PBE run on intermetallic Li2LuIn in Fm-3m, neutral antisite In on the Li sublattice, 32-atom simulation cell, with respect to the elemental phases finished: formation energy = 0.20 eV
PBEsol run on M'-YTaO4 in P2/c, (010) surface, 16.3 Å film finished: IP = 7.63 eV
PBE+D3(BJ) run on MoSSe in R3m, Cl incorporated on the S sublattice, 11.1% Cl-doped, at a (0001) biaxial strain of -3% (ordered structure's axes) finished: lattice constant a = 3.120 Å, lattice parameter c = 18.80 Å, mean distance between the dopant and its 3 nearest neighbours = 2.454 Å, lattice volume change on a per-atom basis = 0.367 %
HSE06@PBE run on ZnS (zinc sulfide), (10-10) film, thickness ≈ 13 Å, Te substituted for the outermost S finished: CBM depth below vacuum = 3.40 eV
revTPSS run on ScInO3 (scandium indium oxide) in R-3, neutral In monovacancy, 40 atoms per supercell finished: net magnetic moment of the simulation cell (spin only) = 3 Bohr magnetons, largest local magnetic moment (spin contribution) = 0.540 Bohr magnetons
PBEsol run on intermetallic Au2Al, (001) film, thickness ≈ 9 Å, In substituted for the outermost Au finished: average nearest-neighbor distance = 2.778 Å, thickness d from the bottommost to the topmost atom = 8.146 Å, nearest-neighbour separation between a substitutional atom and the host film = 3.103 Å
MACE-MPA-0+D3(BJ) (machine-learned potential) run on MgInAlO4 (magnesium indium aluminum oxide) in R3m, (11-20)-oriented surface, 6.6 Å slab finished: surface energy σ = 1.40 J/m²
LDA run on Mg(0001) slab in R-3m, 13.1 Å slab finished: surface energy σ = 0.71 J/m² [observed: Mg (P63/mmc): mean surface energy 0.79 J/m²]
HSE06@PBE run on ZnTe in F-43m, (110) surface, 17.5 Å film finished: IP = 5.67 eV [observed: ionisation energy 5.76 eV ((110) face)]
PBEsol run on intermetallic CoNiCu2Al6 in P3m1 finished: lattice constant a = 4.041 Å, lattice parameter c = 9.821 Å, crystal density = 4.862 g/cm^3, average nearest-neighbor distance = 2.416 Å, shortest interatomic distance d_min = 2.371 Å
PW91 run on α-GeTe in R3m (remark: doubtful: it includes the strain energy of another functional's geometry) finished: enthalpy of formation = -0.09 eV atom⁻¹ [observed: formation enthalpy -33.5 kJ/mol]
PBE+D3(BJ) run on TaWMo2Se8 in Pmm2, neutral Se vacancy (next to 2 Mo and 1 Ta), 24-atom cell finished: mean outward relaxation of the nearest neighbours around the defect = -0.110 Å, maximum host-atom displacement Δr_max = 0.157 Å
PBE run on Ga4Sb3As in P-43m finished: DOS near EF (about ±0.4 eV) = 0.045 states/eV per atom, G_VRH = 30.83 GPa, Young's modulus (Voigt–Reuss–Hill average) = 76.23 GPa, mixing enthalpy with respect to F-43m GaSb and F-43m GaAs = 21.25 meV atom⁻¹
PBEsol run on MgCd3S4 in R3m finished: lattice constant a = 4.098 Å, lattice parameter c = 40.04 Å
r2SCAN run on ZrSiC2 in R3m, Sb incorporated on the Zr sublattice (site 1 of 4), with 25% antimony (remark: doubtful) finished: net magnetic moment of the simulation cell (spin only) = 0.156 Bohr magnetons, largest local magnetic moment (spin contribution) = 0.072 Bohr magnetons
PBE+D3(BJ) run on NbTaSe2Te2 in Cm, sheet, 1-layer (remark: doubtful) finished: E_vac − EF = 5.01 eV
PBE+D3(BJ) run on CdCl2 (cadmium chloride) in R-3m, sheet, 4-layer slab finished: IP = 7.93 eV
PBE run on TiWTa4Al18 in Cmmm finished: DOS near EF (about ±0.4 eV) = 0.227 states/eV per atom
r2SCAN run on intermetallic SrHf5(1 1 0) slab in P2/m, 8.3 Å slab finished: surface energy σ = 1.23 J/m²
PBE run on V2CoNiSiGe in I212121 finished: crystal density = 6.400 g/cm^3, average nearest-neighbor distance = 2.349 Å, lattice constant a = 5.495 Å, b-axis length = 5.496 Å, lattice parameter c = 11.01 Å, mean separation ⟨d⟩ between silicon and its 4 closest neighbors = 2.352 Å
r2SCAN run on PdPt2Ni12 in C2/m (remark: doubtful: it includes the strain energy of another functional's geometry) finished: enthalpy of formation = 0.04 eV atom⁻¹
revPBE+D3(BJ) run on Ca3Hg3As2P in P-62m finished: DOS near EF (about ±0.4 eV) = 0.370 states/eV per atom
PBEsol run on Bi2Sb2Se3Te3, neutral Se-on-Sb antisite (3-fold site) in a sheet, 20-atom cell (remark: doubtful) finished: E_vac − EF = 5.32 eV
PBE run on intermetallic Ba3SrBi2(1 0 0) slab in Immm, 8.0 Å slab finished: average nearest-neighbor distance = 3.600 Å, slab thickness between the outermost nuclei = 6.810 Å, shortest interatomic distance d_min = 3.413 Å